Within MS2, tetragonal SbO2 (antimony tetroxide) (space group I41/amd, tetragonal) is found to have a computed bandgap energy of 0.00 eV. As measured, SbO2 (Pna21) has a band gap of 3.26 eV (powder, UV-vis absorption at room temperature).

Within DFT (r2SCAN), trigonal Ba3SrRu2O9 (space group P-3m1, trigonal) (remark: doubtful: the cell isn't fully relaxed) is found to have a volume per atom of 14.5 Å³ per atom.

Within DFT (PBE), monoclinic Ru6CoNiSi4 (space group Pm, monoclinic) is found to have a DOS near EF (about ±0.4 eV) of 0.894 states/eV per atom.

Within DFT (PBEsol), AlGa2P2As (space group I-4m2) is found to have a density of 3.986 g/cm3, an average distance from each atom to its closest neighbor of 2.382 angstrom, a cell length a of 3.909 angstrom, a c-axis lattice parameter of 16.54 angstrom and a mean distance between the gallium site and the 4 closest atoms of 2.401 angstrom.

Within DFT (PBEsol), GeSi3 (space group P2/m) (-0.8% biaxial strain in the (100) plane) is found to have a computed bandgap energy of 0.26 eV.

Within DFT (PBEsol), trigonal GaAl2N3 (space group P3m1, trigonal) (-0.5% biaxial strain in the (0001) plane) is found to have a volume per atom of 10.7 Å³ per atom.

Within PET-OMat-S+D3(BJ) (machine-learned potential), marcasite-type ruthenium diantimonide (+1% biaxial strain in the (001) plane) is found to have a frequency of the lowest Γ-point optical mode (negative values denote imaginary frequencies) of 89.93 cm⁻¹.

Within PET-OMat-S (machine-learned potential), TaMo (space group Pm-3m) (+3.6% shear strain between [001] and [110]) is found to have an E_strained − E_unstrained of 2.921 meV per atom and a tangential stress of 1.613 GPa.

monoclinic GaAl3O6 (space group Cm, monoclinic) was studied in DFT (PBE), where its volume per atom equals 9.7 Å³ per atom.

MgZn5O6 (space group Cm) (-3.6% biaxial strain in the (001) plane, other dimensions held) was studied in DFT (PBE), where its computed bandgap energy equals 1.13 eV.

Within rev-vdW-DF2, trigonal PbSb2O6 (lead metaantimonate) (space group P-31m, trigonal) (+2.4% biaxial strain in the (10-10) plane) is found to have a CBM effective mass of 0.38 m_e.

Within SevenNet-l3i5 (machine-learned potential), orthorhombic TaNbO5 (space group Pmmm, orthorhombic) (remark: doubtful: the cells may differ in a second way, such as a distortion that only some of them made, so their differences needn't come from the stated change) is found to have a configurational energy (P2/m ordering taken as zero) of 0.233 meV per atom.